BaMnP2Se8 [P-3], (10-10) surface, 5.3 Å film
functional: DFT (PBEsol)
work function: 5.20 eV

Co2AlSi [Fm-3m], neutral Co-on-Al antisite, 32-atom cell
functional: r2SCAN meta-GGA
density of states within about 0.4 eV of the Fermi level: 0.283 states/eV per atom
spin polarisation near the Fermi level: 36.85 %
net spin moment of the cell: 14 μB
largest spin moment on one atom: 2.209 μB

Ba1 Co2 Si2 [#139], substitutional gallium on the silicon site (Ga_Si), 1 in 10
functional: HSE06 hybrid DFT
density of states within about 0.4 eV of the Fermi level: 0.211 states/eV per atom

Se3 Te1 Ti1 Zr1 [#156], substitutional hafnium on the titanium site (Hf_Ti), 1 in 4
functional: r²SCAN+D3(BJ)
lattice constant a: 3.747 Å
lattice constant c: 12.59 Å
mean distance from the doped site to its 6 nearest neighbours: 2.748 Å
change in volume per atom: 1.666 %

Al1 Ca1 Pt1 (010) [#57], 11.3 Å film
functional: r2SCAN meta-GGA
work function: 3.35 eV

BiSbSSeTe [C2/m]
functional: r²SCAN+rVV10
remark: doubtful: it includes the strain energy of another functional's geometry
formation energy: -0.34 eV/atom

beta-MoB2 [R-3m]
functional: HSE06 hybrid DFT
density of states within about 0.4 eV of the Fermi level: 0.247 states/eV per atom

Mn1 S4 Ti1 [#10], substitutional iodine on the sulfur site (I_S) (next to 1 Mn and 2 Ti), 1 in 24
functional: rVV10
remark: doubtful: it relaxed to a cell whose proportions differ from the given one's by over 8%
density of states within about 0.4 eV of the Fermi level: 0.377 states/eV per atom
spin polarisation near the Fermi level: -37.55 %
net spin moment of the cell: 17.02 μB
largest spin moment on one atom: 2.686 μB

Ba2 Ge2 Rh1 Ru1 [#115], substitutional nickel on the rhodium site (Ni_Rh), 1 in 4
functional: DFT (PBEsol)
substitution energy: 0.78 eV

C7 Hf4 Nb2 Ti1 [#44], neutral hafnium vacancy defect (Vac_Hf) (site 1 of 4), 28-atom cell, from the pure elements
functional: SG4
remark: doubtful: it includes the strain energy of another functional's geometry
formation energy: 8.48 eV

As1 Ga3 P2 [#156], substitutional silicon on the gallium site (Si_Ga) (site 4 of 6), 1 in 18
functional: PET-OMat-S (machine-learned potential)
substitution energy: 1.01 eV

Ag2 Au3 (110) [#83], 9.0 Å film
functional: EAM (force field)
surface energy: 1.13 J/m2

SrCO3 (strontium carbonate) [#11], (010) slab, 7.6 Å film
functional: r2SCAN meta-GGA
calculated band gap: 4.64 eV

Mo1 O4 P1 [#63], substitutional manganese on the molybdenum site (Mn_Mo), 1 in 8
functional: LC-ωPBE
remark: not the ground state; doubtful: the cell isn't fully relaxed
calculated widest gap near the Fermi level: 3.618 eV
calculated gap between filled and empty levels: 0.000 eV
net spin moment of the cell: 25 μB
largest spin moment on one atom: 4.367 μB

Mg4 S5 Se3 Zn4 [#156], neutral selenium vacancy defect (Vac_Se) (site 3 of 3), 48-atom cell, from the pure elements
functional: OFR2
remark: doubtful: it includes the strain energy of another functional's geometry
formation energy: 3.83 eV

B6P3AsSb2 [Cm], neutral P-on-B antisite (next to 4 P), 36-atom cell, from the pure elements
functional: r²SCAN+SOC
formation energy: 2.79 eV

chalcopyrite-type zinc tin phosphide, substitutional molybdenum on the tin site (Mo_Sn), 1 in 10
functional: SCAN0
remark: doubtful: a hybrid seldom loses a moment, so this one has probably kept a false state from its start
calculated widest gap near the Fermi level: 1.810 eV
calculated gap between filled and empty levels: 1.810 eV
net spin moment of the cell: 0.000 μB
largest spin moment on one atom: 0.001 μB
observed: undoped ZnSnP2 (I-42d): band gap = 1.69 eV (295 K, band-to-band photoluminescence)

Mg1 Pd8 [#139]
functional: DFT (PBEsol)
elastic constant C33: 228.2 GPa
elastic constant C44: 91.44 GPa
Poisson's ratio (Hill average): 0.344
longitudinal speed of sound in a polycrystal: 4.897 km/s
transverse speed of sound in a polycrystal: 2.387 km/s
elastic Debye temperature: 326.3 K

L12 Ag3In, substitutional copper on the indium site (Cu_In), 1 in 8
functional: r2SCAN meta-GGA
lattice constant a: 4.164 Å
mean distance from the doped site to its 12 nearest neighbours: 2.881 Å
change in volume per atom: -1.507 %

Au1 Ge1 In2 Sr1 [#107], substitutional hafnium on the strontium site (Hf_Sr), 1 in 5
functional: PET-OMat-S (machine-learned potential)
substitution energy: 3.26 eV

Ca1 O8 V3 [#12]
functional: vdW-DF2
remark: doubtful: it includes the strain energy of another functional's geometry
formation energy: -2.87 eV/atom

Cd2 Ge1 P4 Si1 [#82], substitutional sulfur on the phosphorus site (S_P), 1 in 20
functional: HSE06 hybrid DFT
calculated widest gap near the Fermi level: 1.552 eV
calculated gap between filled and empty levels: 0.000 eV

Ag2 Pd5 (001) [#15], 10.7 Å film
functional: HSE06 hybrid DFT
remark: doubtful: it includes the strain energy of another functional's geometry
surface energy: 1.41 J/m2

TaNb2W2Mo, (100) film, about 10 Å thick (on the ordered crystal's own axes)
functional: HSE06 hybrid DFT
work function: 3.79 eV